DFT results

Crystal & Space group & System & Functional & Remark & Maximum zone-center phonon frequency (no LO-TO splitting) [1/cm] & measured \\
\hline
MgZn3O4 & Pmm2 & +1.5% biaxial strain in the (001) plane, other dimensions held & DFT-PBE & without LO-TO splitting & 510 & - \\
MoTe4Br & - & 2D slab, +2% uniaxial strain in its plane, at right angles to a shortest lattice vector & SevenNet-0 (machine-learned potential) & without LO-TO splitting & 204 & - \\
TaS2 & - & sheet, -0.8% biaxial strain in its plane & CHGNet 0.3.0 (machine-learned potential) & without LO-TO splitting & 333 & - \\
Ti2NiCN2 & P3m1 & - & MACE-MPA-0 (machine-learned potential) & without LO-TO splitting & 509 & - \\
ScInN2 & R-3m & - & DFT-PBE & without LO-TO splitting & 559 & - \\
BaSrFeH6 & F-43m & - & DFT-PBEsol & without LO-TO splitting & 1640 & - \\
GaAlN2 & P3m1 & - & DFT-r2SCAN & without LO-TO splitting & 720 & - \\
InGaN2 & P-4m2 & - & DFT-PBEsol & without LO-TO splitting & 612 & - \\
SiC & Imm2 & - & SevenNet-0 (machine-learned potential) & without LO-TO splitting & 940 & SiC (3-layer polytype, F-43m): highest zone-centre phonon = 795 cm⁻¹ (Raman) \\
Si3Ge2Sn & P3m1 & +0.5% biaxial strain in the (0001) plane & DFT-PBEsol & without LO-TO splitting & 459 & - \\
HfNiSi4 & R-3m & - & PET-OMat-S (machine-learned potential) & without LO-TO splitting & 394 & - \\
CuMg & Pm-3m & +1.5% shear strain between [001] and [110] & EAM (force field) & without LO-TO splitting & 270 & - \\
TaCo2Al & P4/mmm & - & DFT-PBE & without LO-TO splitting & 335 & - \\
HfSTe & - & 2D slab, +2.4% biaxial strain in its plane & DFT-PBE & without LO-TO splitting & 269 & - \\
delta-tungsten mononitride & - & +1% biaxial strain in the (0001) plane & DFT (LDA) & without LO-TO splitting & 498 & - \\
TiO2 & P42/nmc & on the lattice of ZrO2 & DFT-PBEsol & without LO-TO splitting & 562 & unstrained TiO2 (rutile, P42/mnm): highest zone-centre phonon = 826 cm⁻¹ (B2g, highest Raman-active mode) \\
HfZr2NbO8 & P-4m2 & - & MACE-MPA-0 (machine-learned potential) & without LO-TO splitting & 646 & - \\
HgZnSe2 & R3m & +2% biaxial strain in the (0001) plane, other dimensions held & DFT-PBEsol & without LO-TO splitting & 201 & - \\
SbBr3 & C2/m & -2.4% uniaxial strain along [100], other dimensions held & PBE+D3(BJ) & without LO-TO splitting & 198 & - \\
Bi2GaInSe6 & P-6m2 & - & MACE-MPA-0 (machine-learned potential) & without LO-TO splitting & 205 & - \\
GaAlP2 & P3m1 & - & PET-MAD-S 1.6 (machine-learned potential) & without LO-TO splitting & 435 & - \\
cubic caesium antimonide & Fm-3m & +2.4% biaxial strain in the (110) plane, other dimensions held & DFT-PBE & without LO-TO splitting & 63 & - \\
chalcopyrite copper gallium selenide & - & +3% biaxial strain in the (001) plane, other dimensions held & PET-OMAD-S+D3(BJ) (machine-learned potential) & without LO-TO splitting & 228 & unstrained CuGaSe2 (chalcopyrite, I-42d): highest zone-centre phonon = 273 cm⁻¹ (single crystal, E mode, Raman) \\
SrZrAs2 & R-3m & - & DFT-PBE & without LO-TO splitting & 200 & - \\